CuWO4 (space group P-1, #2) (ε_[010] = +0.5%, uniaxial) was studied in PBE, where its a-axis lattice constant equals 4.848 Å, its cell length b equals 4.964 Å, its c-axis length equals 6.040 Å, its ρ_calc equals 7.253 g/cm³, its mean nearest-neighbor separation equals 1.869 Å and its minimum distance from O to its nearest neighbors equals 1.794 Å. When CuWO4 (triclinic cuproscheelite, P-1) is measured, a = 4.709, b = 5.845, c = 4.884 Å (powder x-ray diffraction, on the paper's own axes). When unstrained CuWO4 (P-1) is measured, the density is 7.5 g/cm³ (298 K).